Simulation summary

| Compound | Space group | System | observed | Theory | Remark | Result |
|---|---|---|---|---|---|---|
| LiCaBi | Pnma | - | - | optB86b-vdW | - | calculated VBM–CBM gap 0.53 eV |
| YTe5 | Cmcm | - | - | r2SCAN+D4 | - | calculated VBM–CBM gap 0.00 eV |
| ZrNb2C2 | Immm | - | - | DFT (r2SCAN) | - | line resistivity at 8 nm linewidth and 300 K (square cross-section, r2SCAN with any spin-orbit coupling correction) 21.2 μΩ·cm; Drude relaxation time at 300 K (r2SCAN, with any spin-orbit correction) 16.5 fs; electron-phonon resistivity at 77 K in the Ziman approximation 1.69 μΩ·cm; Drude plasma energy at the r2SCAN level, with any correction for the spin-orbit interaction 4.10 eV; temperature coefficient of the phonon-limited resistivity at 300 K (r2SCAN, with any spin-orbit correction) 0.443 % per K; resistivity anisotropy ρ_max/ρ_min (r2SCAN, with any spin-orbit correction) 3.60 |
| TmRh6Si4 | P-6m2 | - | - | DFT (r2SCAN) | - | crystal density 9.51 g/cm³; energy above the convex hull of competing phases -37 meV/atom; electronic density of states at the Fermi level N(EF) 0.32 per eV per atom |
| Sc2Cu5Ga3 | R-3m | spin-orbit: if heavy | - | r2SCAN with the coupling to phonons | - | linear specific heat coefficient γel (r2SCAN, incl. any SOC correction) 14.89 mJ/(mol K²) |
| K3SrNb4O12 | Im-3m | - | - | DFT (r2SCAN) | - | bulk modulus B0 195 GPa |
| CoGa2O4 | Fd-3m | - | thermal conductivity = 13.4 W/(m K) (spinel, single crystal, 298 K) | hybrid DFT (HSE06) | without scattering by spins | κL along a at 300 K (HSE06, BTE) 24.71 W/(m K); lattice thermal conductivity along the b axis at 300 K from the Boltzmann transport equation with HSE06 24.71 W/(m K); HSE06 lattice thermal conductivity κ_lat in the c direction at 300 K from the phonon Boltzmann equation 24.71 W/(m K); mean lattice contribution to the thermal conductivity at 300 K with all elements monoisotopic (Boltzmann equation, HSE06) 24.85 W/(m K); largest eigenvalue of the κl tensor at 300 K (HSE06 + BTE) 24.71 W/(m K) |
| CdInAsS | R3m | - | - | r2SCANh | - | calculated minimum direct energy gap 1.00 eV; calculated SOC-corrected band gap 0.88 eV; crystal density 5.17 g/cm³; energy above the convex hull of competing phases 20 meV/atom |
| Tc2Fe3Ga3 (112) | Immm | - | - | DFT (r2SCAN) | - | surface formation energy 1.62 J/m^2 |
| Sr3MgIn | Cmcm | - | - | r2SCAN+rVV10 | - | intermediate-to-maximum principal plasma frequency ratio 0.93; solar absorptance αs (flat surface) 37 %; visible light transmittance of a film 10 nm thick 44 %; plasmonic quality factor −ε1/ε2 at 633 nm 0.81; reflectance R at λ = 633 nm 60 %; variation of reflectance R with polarisation at 633 nm 5 points |
| PdCu4 (001) | P42/m | - | - | DFT (r2SCAN) | - | surface formation energy 1.74 J/m^2 |
| Hg2SiF5 (11-2) | Cm | - | - | r2SCAN+rVV10 | - | surface formation energy 0.29 J/m^2 |
| HfIr2 | I41/amd | - | - | DFT (r2SCAN) | - | magnetic moment 0.00 μB per atom |
| Bi2Sn2Te5 | P-3m1 | - | - | HSEsol | without spin-orbit coupling | calculated VBM–CBM gap 0.60 eV |
| AgZn2GaS4 | I-4 | temperature: 600, bands: hse06, carriers: holes, doping: 19 | - | perturbation theory (r2SCAN) | - | high-frequency dielectric constant ε∞ used in the AMSET calculation 5.9 |
| Ti2InN | P63/mmc | - | - | G0W0@r2SCAN | - | inelastic lifetime τ of 2 eV electrons in the G0W0 approximation 3.8 fs; G0W0 electron inelastic mean free path at 2 eV 0.8 nm; G0W0 electron inelastic mean free path at 5 eV 0.6 nm; G0W0 quasiparticle lifetime of holes 2 eV below the Fermi level 6.3 fs; inelastic scattering length of holes at 2 eV in the G0W0 approximation 2.1 nm |
| Ca2Pd2Cu | Immm | - | - | DFT (r2SCAN) | - | ΔHf -0.57 eV/atom |
| Sc3NbO | Pm-3m | - | - | DFT (r2SCAN) | - | average volume per atom 17.4 Å3/atom |
| CaHgO2 | R-3m | temperature: 300, bands: hse06, carriers: electrons, doping: 19 | - | perturbation theory (r2SCAN) | - | high-frequency dielectric constant ε∞ used in the AMSET calculation 4.0 |
| Rb2LiScCl6 | Fm-3m | - | - | r2SCAN+rVV10 | - | magnetic moment 0.00 μB per atom |
| InAlS3 | P61 | - | - | DFT (r2SCAN) | - | Debye-averaged speed of sound 2.63 km/s; longitudinal sound velocity along the fastest direction 4.44 km/s; lowest elastic wave velocity along any direction 2.09 km/s; polycrystalline acoustic impedance 13.8 MRayl; Cahill minimum thermal conductivity κ_min at 300 K 0.57 W/(m K) |
| Nb4SiC3 | P63/mmc | - | - | DFT (r2SCAN) | - | Fermi-surface variation of the superconducting energy gap Δ calculated with r2SCAN 21 %; ξ0 (clean limit, r2SCAN) 30 nm; clean-limit London penetration depth (r2SCAN) 64 nm; r2SCAN product λ⟨ω²⟩ of EPC constant and mean square phonon frequency 1116 meV²; logarithmic moment ω_log of the Eliashberg spectral function at the r2SCAN level 24.8 meV; depairing current density Jd of the defect-free crystal 82.78 MA/cm² |
| protoenstatite (MgSiO3) | - | - | MgSiO3 (Pbca): electronic permittivity = 2.76 (along a, 60 K, polarised infrared reflectance) | DFT (r2SCAN) | - | ion-clamped dielectric constant (r²SCAN) 2.68 |
| jeppeite (K2Ti6O13) | C2/m | - | band gap = 3.5 eV (powder) | DD-r2SCANH | - | calculated VBM–CBM gap 5.18 eV |
| Ba3Nb2O7 | I4/mmm | - | - | DFT (r2SCAN) | - | crystal density 6.50 g/cm³; cohesive energy per atom 6.31 eV/atom; electronic density of states at the Fermi level N(EF) 0.23 per eV per atom |
| Al2Si2O7 | C2/c | - | - | DFT (r2SCAN) | - | calculated minimum direct energy gap 6.09 eV |
| FeSi-type RuSi | - | - | - | r2SCAN+rVV10 | - | magnetic moment 0.00 μB per atom |
| ThCuPO | P4/nmm | - | - | r2SCAN+rVV10 | - | ΔHf -2.21 eV/atom |
| SrSn3Se4 | Pm | - | - | Boltzmann equation in r2SCAN+rVV10 | - | average phonon broadening relative to mode frequency at 300 K from the BTE with the r2SCAN functional 9.41 % |
| CuAuS | Cmme | - | - | hybrid DFT (HSE06) | - | ΔHf -0.22 eV/atom |
| Mg2CoIr5B2 | P4/mbm | - | - | Meep, on r2SCAN | - | photomask dense-line image contrast 96.1 %; reticle-induced offset in best focus between two pitches 6.1 nm |
| BaCaSn (001) | Pnma | - | - | r2SCAN+rVV10 | - | surface formation energy 0.70 J/m^2 |